Simulation summary

r²SCAN+SOC gives holes in the valence band of tetragonal ordered Ge₀.₅Si₀.₅S₂ (space group I4̄, tetragonal) a maximum PF/τ at 300 K of 24 ×10¹⁰ W/(m K² s), a maximum PF/τ at 600 K of 44 ×10¹⁰ W/(m K² s) and a maximum PF/τ at 900 K of 50 ×10¹⁰ W/(m K² s).
r²SCAN+U gives tetragonal IrNiO₆Sb (space group P4₂nm, tetragonal) a r.m.s. amplitude of thermal vibration of Ni along the c-axis at T = 298 K of 0.053 Å, a root-mean-square displacement of nickel perpendicular to the c axis at 298 K of 0.061 Å, a r.m.s. amplitude of thermal vibration of Ir along the c-axis at T = 298 K of 0.043 Å, a root-mean-square displacement of iridium perpendicular to the c axis at 298 K of 0.047 Å, a r.m.s. amplitude of thermal vibration of Sb along the c-axis at T = 298 K of 0.047 Å and a root-mean-square displacement of antimony perpendicular to the c axis at 298 K of 0.052 Å.
r²SCAN gives orthorhombic SiTi (space group Cmcm, orthorhombic) an ω_p of 3.1 eV, a root-mean-square Fermi velocity of 0.42 ×10⁶ m/s, an electronic density of states N(E_F) for both spin directions of 0.30 per eV per atom, an electron-phonon coupling strength of 0.16, a transport electron-phonon coupling constant of 0.16 and a phonon energy at which the cumulative transport electron-phonon coupling reaches half its total of 30 meV.
r²SCAN gives BaSnO2 (space group P21/c) a Fröhlich α (electrons) of 2.29, an electron polaron binding energy E_p of 93 meV, a conduction-band polaron mass of 1.1 m₀, a hole Fröhlich coupling constant of 2.71, a polaronic binding energy of a hole of 110 meV and an effective mass of the hole polaron of 1.8 m₀.
r²SCAN+SOC predicts that holes in the valence band of tetragonal AlCuSe₄Zn₂ (space group I4̄2m, tetragonal) has a Seebeck coefficient at 600 K and a carrier concentration of 1e+18 cm⁻³ of 683 μV/K, a Seebeck coefficient at 600 K and a carrier concentration of 1e+19 cm⁻³ of 486 μV/K, a Seebeck coefficient at 600 K and a carrier concentration of 1e+20 cm⁻³ of 299 μV/K and a Seebeck coefficient at 600 K and a carrier concentration of 1e+21 cm⁻³ of 150 μV/K.
r²SCAN+SOC gives electrons in the conduction band of rhombohedral ordered GeTe₀.₅Se₀.₅ (space group R3̄m, rhombohedral) (remark: The undoped crystal's own electrons and holes change the coefficient by 10 μV/K or more up to 10¹⁸ per cm³ at 300 K, up to 10¹⁹ at 600 K and up to 10²⁰ at 900 K, and the second set's often at heavier doping and lower temperature too. Those values, of which some even have their sign reversed, hang on the gap, and on giving electrons and holes the same relaxation time. r2SCAN usually makes a gap too narrow. HSE06 gives these bands a gap of 0.44 eV) a Seebeck coefficient at 300 K and a carrier concentration of 1e+18 cm⁻³ of -365 μV/K, a Seebeck coefficient at 300 K and a carrier concentration of 1e+19 cm⁻³ of -233 μV/K, a Seebeck coefficient at 300 K and a carrier concentration of 1e+20 cm⁻³ of -144 μV/K and a Seebeck coefficient at 300 K and a carrier concentration of 1e+21 cm⁻³ of -92 μV/K.
r²SCAN predicts that Fe2SeS3 (space group Pm) has an average ħω_LO of 48 meV.
r²SCAN+rVV10 gives half-Heusler CdLiSb a highest lattice vibrational frequency of 283 1/cm, an ω_LO,max at Γ of 271 1/cm, an average phonon frequency ⟨ω⟩ of 149 1/cm, an equivalent Debye temperature for the first phonon frequency moment of 286 K, a largest gap in the phonon spectrum of 96 1/cm and a phonon zero-point energy E_ZP of 27.7 meV atom⁻¹.
r²SCAN gives monoclinic Al₂O₇Si₂ (space group C2/c, monoclinic) an E above hull of 8 meV atom⁻¹, a cohesive energy (E_coh) of 6.46 eV atom⁻¹ and a density ρ of 3.19 g/cc. As measured, Al2O7Si2 (metakaolinite) has a density of 2.6 g/cm³ (298 K).
r²SCAN gives trigonal AgF₆Ru (space group P3̄1c, trigonal) a phonon free energy at 50 K of 50 meV atom⁻¹, a phonon free energy at 100 K of 45 meV atom⁻¹, a phonon free energy at 200 K of 27 meV atom⁻¹, a phonon free energy at 298 K of 1 meV atom⁻¹, a phonon free energy at 600 K of -119 meV atom⁻¹ and a phonon free energy at 1000 K of -335 meV atom⁻¹.
r²SCAN+SOC gives electrons in the conduction band of rhombohedral CaO₆Sc₂Ti (space group R3, rhombohedral) (remark: The electrons are so heavy that they may hop rather than move in bands, which the calculation assumes) a Seebeck coefficient at 600 K and a carrier concentration of 1e+18 cm⁻³ of -891 μV/K, a Seebeck coefficient at 600 K and a carrier concentration of 1e+19 cm⁻³ of -693 μV/K, a Seebeck coefficient at 600 K and a carrier concentration of 1e+20 cm⁻³ of -494 μV/K and a Seebeck coefficient at 600 K and a carrier concentration of 1e+21 cm⁻³ of -295 μV/K.
r²SCAN gives tetragonal ordered Zr₀.₅Ti₀.₅N (space group P4/mmm, tetragonal) a zero-point lattice expansion ΔV/V of 0.66 % of volume, a mean atomic volume V_at (T = 300 K) of 11.04 Å³/atom, a density ρ at T = 300 K of 6.28 g/cc, a static-lattice bulk modulus of 270 GPa, an incompressibility at 0 K of 264 GPa and an incompressibility at 300 K of 260 GPa.
r²SCAN+rVV10 gives Ac2SiI2 (space group R-3m) (at 300 K) a median speed of the phonons responsible for heat conduction along the hardest heat-flow direction of 0.68 km s⁻¹ and a median relaxation time of heat-carrying phonons along the lowest-κ direction of 47 ps.
r²SCAN+SOC gives electrons in the conduction band of tetragonal Bi₂Hf₃Pt₄Sb₂ (space group I4̄2m, tetragonal) (remark: The undoped crystal's own electrons and holes change the coefficient by 10 μV/K or more up to 10¹⁸ per cm³ at 600 K and up to 10¹⁹ at 900 K, and the second set's often at heavier doping and lower temperature too. Those values hang on the gap, and on giving electrons and holes the same relaxation time. HSE06 gives these bands a gap of 0.71 eV) a Seebeck coefficient at 300 K and a carrier concentration of 1e+18 cm⁻³ of -368 μV/K, a Seebeck coefficient at 300 K and a carrier concentration of 1e+19 cm⁻³ of -181 μV/K, a Seebeck coefficient at 300 K and a carrier concentration of 1e+20 cm⁻³ of -55 μV/K and a Seebeck coefficient at 300 K and a carrier concentration of 1e+21 cm⁻³ of -42 μV/K.
r²SCAN gives orthorhombic CdMgO₈Pu₂ (space group Cmmm, orthorhombic) a root-mean-square displacement of Mg along one axis at 0 K of 0.053 Å, a root-mean-square displacement of Cd along one axis at 0 K of 0.037 Å, a root-mean-square displacement of Pu along one axis at 0 K of 0.026 Å and a root-mean-square displacement of O along one axis at 0 K of 0.060 Å.
GGA-PBEsol predicts that orthorhombic CoNi (space group Pmma, orthorhombic) has an a-axis resistivity at 300 K of 2.6 μΩ·cm, a ρ_b(300 K) of 2.0 μΩ·cm and a resistivity ρ_c at T = 300 K of 2.1 μΩ·cm. Experiment gives CoNi (alloy, Fm-3m) a resistivity of 9 μΩ cm (300 K, four-point probe). Experiment gives CoNi (Fm-3m) a resistivity of 24 μΩ cm (298 K).
r²SCAN gives CdIn2GeN4 (space group I-42m) a phonon free energy at 50 K of 66 meV atom⁻¹, a phonon free energy at 100 K of 64 meV atom⁻¹, a phonon free energy at 200 K of 53 meV atom⁻¹, a phonon free energy at 298 K of 35 meV atom⁻¹, a phonon free energy at 600 K of -57 meV atom⁻¹ and a phonon free energy at 1000 K of -235 meV atom⁻¹.
r²SCAN gives monoclinic AlNaO₈W₂ (space group C2/c, monoclinic) a mean Na on-site force constant of 39 N/m, a mean Al on-site force constant of 289 N/m, a mean W on-site force constant of 1087 N/m and a mean O on-site force constant of 307 N/m.
r²SCAN gives monoclinic Ba₂O₈Zr₃ (space group C2/m, monoclinic) (calculated at 300 K) a lattice thermal conductivity κ_L of an individual 100 nm crystallite along the a axis of 2.4 W/mK, a κ_L along b in a single 100 nm grain of 3.2 W/mK and a lattice thermal conductivity along the c axis within a single 100 nm grain of 3.6 W/mK.
r²SCAN+U gives brownmillerite AlMnO₅Sr₂ (calculated at 300 K) a lattice thermal conductivity κ_L of 3.1 W/mK, a lattice thermal conductivity without isotope scattering of 3.1 W/mK, a lattice thermal conductivity of a polycrystal with 100 nm grains of 2.5 W/mK, a lattice component of thermal diffusivity of 1.3 mm²/s, a volumetric specific heat at constant volume of 2.47 MJ/(m³ K) and a heat-capacity-weighted phonon–phonon linewidth in per cent of frequency of 3.5.
r²SCAN+U predicts that spinel GeNi₂O₄ (calculated at 300 K) has a lattice thermal conductivity κ_L of 37 W/mK, a lattice thermal conductivity without isotope scattering of 38 W/mK, a lattice thermal conductivity of a polycrystal with 100 nm grains of 15 W/mK, a lattice component of thermal diffusivity of 12 mm²/s, a volumetric specific heat at constant volume of 3.09 MJ/(m³ K) and a heat-capacity-weighted phonon–phonon linewidth in per cent of frequency of 0.93.
r²SCAN+rVV10 predicts that orthorhombic Ba₂FeS₃ (space group Pnma, orthorhombic) has a phonon free energy at 50 K of 30 meV atom⁻¹, a phonon free energy at 100 K of 25 meV atom⁻¹, a phonon free energy at 200 K of 5 meV atom⁻¹, a phonon free energy at 298 K of -26 meV atom⁻¹, a phonon free energy at 600 K of -165 meV atom⁻¹ and a phonon free energy at 1000 K of -409 meV atom⁻¹.
r²SCAN+rVV10 and HSE06 predicts that CuMn2InSe4 (space group I-42m) has a static ε_r of 9.0.
r²SCAN+SOC predicts that defect chalcopyrite HgIn₂Se₄ (remark: The undoped crystal's own electrons and holes change the coefficient by 10 μV/K or more up to 10¹⁸ per cm³ at 900 K, and the second set's often at heavier doping and lower temperature too. Those values hang on the gap, and on giving electrons and holes the same relaxation time. r2SCAN usually makes a gap too narrow. HSE06 gives these bands a gap of 1.33 eV) has an intrinsic electron or hole concentration at 600 K of 1.8e+15 cm⁻³ and an intrinsic electron or hole concentration at 900 K of 8.2e+16 cm⁻³.